| Formula | Symmetry | System | Theory | Remark | Calculated band gap [eV] | experiment |
|---|---|---|---|---|---|---|
| Y2GeWO8 | I-4m2 | - | HSE06 | - | 4.3 | - |
| NaCuCdGeS₄ | I-4, No. 82 | - | HSE06+D3 | - | 2.5 | - |
| NiGeSi₂P₄ | I-42m, No. 121 | - | r2SCAN | - | 0.1 | - |
| SrCoAs | P2₁3, No. 198 | - | HSE06 | - | 1.2 | - |
| CdAl2Te4 | Pmn21 | - | an optimally tuned hybrid with spin-orbit coupling | - | 2.3 | - |
| ThPaC2 | R-3m | - | r²SCAN+rVV10 | - | 0.0 | - |
| samarium cobalt oxide | R-3c, No. 167 | no spin | r²SCAN+U | 4f levels left out | 1.7 | - |
| La2SiO5 | Cmc21 | - | HSE06 | - | 5.2 | La2SiO5 (P21/c): optical gap = 4.94 eV (undoped, indirect-allowed Tauc plot, diffuse reflectance) |
| Y₃NiSi₃ | C2/m, No. 12 | - | r2SCAN | - | 0.0 | - |
| RaCu₁₆Hg₇Ge₈S₃₂ | P-42m, No. 111 | - | r²SCANh | - | 0.9 | - |
| Ba₁₆Y₇CuMo₈O₄₈ | I4mm, No. 107 | - | r²SCAN+U | - | 0.9 | - |
| Ni₂Pt₇Zn₇Ga₂ | Cmmm, No. 65 | - | r2SCAN | - | 0.0 | - |
| lanthanum copper oxyselenide | P4/nmm, No. 129 | - | HSE06 | - | 2.7 | band gap = 2.8 eV (powder, diffuse reflectance absorption edge) |
| K₄MgSi₂Se₂ | P-42m, No. 111 | - | HSE06 | - | 1.1 | - |
| Cd21PtSe22 | P-1 | - | HSE06 | - | 0.9 | - |
| Ba16AcSn15O47F | P1 | - | B3LYP | - | 2.8 | - |
| La₅Ni₂PtGa₂Si₃BrF | R3m, No. 160 | - | r²SCAN+rVV10 | - | 0.0 | - |
| In₃SbO₇ | P-1, No. 2 | - | HSEsol | - | 2.8 | - |
| Ca₁₂Ga₈Al₃Si₁₂AsN₃₆ | P1, No. 1 | - | r2SCAN | - | 2.9 | - |
| Cd₄Ta₂O₉ | P2₁/c, No. 14 | - | HSE06 | - | 3.8 | - |
| CsMg₅H₁₁ | P2₁, No. 4 | - | r²SCAN+rVV10 | - | 3.3 | - |
| T′-phase lanthanum copper oxide | - | - | r2SCAN | - | 0.2 | - |
| La₆Nd₂O₁₀NF | P2/m, No. 10 | no spin | r2SCAN | 4f levels left out | 2.7 | - |
| Mg₃ZnO₄ | R-3m, No. 166 | - | HSE06 | - | 5.2 | - |
| CsNi₃₂Al₂₂Te₂ | P4/mmm, No. 123 | - | r2SCAN | - | 0.0 | - |
| LiCa₃YMg₃SeS₇ | Pm, No. 6 | - | DD-r²SCANH with spin-orbit coupling | - | 4.1 | - |
| Zn₄GaAl₅S₁₂ | P1, No. 1 | - | HSE06 | - | 3.9 | - |
| Sr₃Ge₇Si₅O₂₇ | P1, No. 1 | - | HSE06 | - | 5.6 | - |
| Ac₄PoTe₅ | Pmc2₁, No. 26 | - | r²SCANh | - | 1.1 | - |
| CsSrMnCrN₄ | Pbcm, No. 57 | - | r2SCAN | - | 0.0 | - |
| LiZn₂PCl₂ | I-4m2, No. 119 | - | HSE06 | - | 2.9 | - |
| In₂SbP | I-42d, No. 122 | - | HSE06+D3 | - | 1.0 | - |